cubic Laves phase LaRh$_2$ by BLYP -> net magnetic moment μ 0.00 μB per atom
BaMn$_2$As$_2$ (barium manganese arsenide) in I4/mmm, no. 139 by MS2 -> P-wave velocity 3.96 km s⁻¹, transverse acoustic velocity 2.31 km s⁻¹, Debye temperature 269 K; vs expt.: Debye temperature 246 K (tetragonal ThCr2Si2-type, calorimetric, low-temperature heat capacity)
CoFe2O4 in Imma by HSEsol -> formation energy per atom -1.74 eV atom⁻¹; vs expt.: CoFe2O4 (Fd-3m): formation enthalpy -1089 kJ/mol (298 K, Kubaschewski's thermochemical tables)
C15 GdRh$_2$ by PBEsol -> net magnetic moment μ 2.33 μB per atom; vs expt.: saturation moment per atom 2.27 μB (cubic Laves)
rutile MgF$_2$ by RPBE (remark: the highest polar mode's) -> TO(Γ) frequency 403 cm⁻¹
D022 TaAl$_3$ by r²SCAN, corrected for spin-orbit coupling -> formation energy per atom -0.36 eV atom⁻¹; vs expt.: formation enthalpy -95.3 kJ/mol, or -0.247 eV/atom (298 K, Knudsen effusion mass spectrometry)
rock-salt LiBr in Fm$\bar{3}$m, no. 225 by optB88-vdW -> C33 49.2 GPa, C44 20.7 GPa, C66 20.7 GPa; vs expt.: C44 19.1 GPa (rock salt, single crystal)
BN in F$\bar{4}$3m, no. 216 by r²SCAN -> highest zone-center phonon frequency with LO-TO splitting 1296 cm⁻¹, LO(Γ) frequency 1296 cm⁻¹; vs expt.: zone-centre LO phonon 161.6 meV (zincblende, single crystal, 300 K, 633 nm laser light)
Mo$_2$N (molybdenum nitride) in I4$_1$/amd, no. 141 by r²SCAN0 -> lattice parameter a 4.220 Å, lattice constant c 7.860 Å; vs expt.: a = 4.204 Å (β, tetragonal)
beta1-Ni$_3$Si by HSE06+D3 -> volume per atom 9.9 Å³/atom
Mg$_7$Si$_4$O$_{14}$(OH)$_2$ in C2, no. 5 by optB86b-vdW -> B$_0$ 139 GPa; vs expt.: Mg1.75SiH0.5O4 (alloy, wadsleyite, Imma): bulk modulus 153 GPa (single crystal, hydrous; K0' fixed at 4, single-crystal X-ray diffraction)
CsSmCdSe$_3$ (cesium samarium cadmium selenide) in Cmcm, no. 63 by PBEsol -> volume per atom 31.3 Å³/atom; vs expt.: volume 31.66 Å³/atom (153 K, diffraction)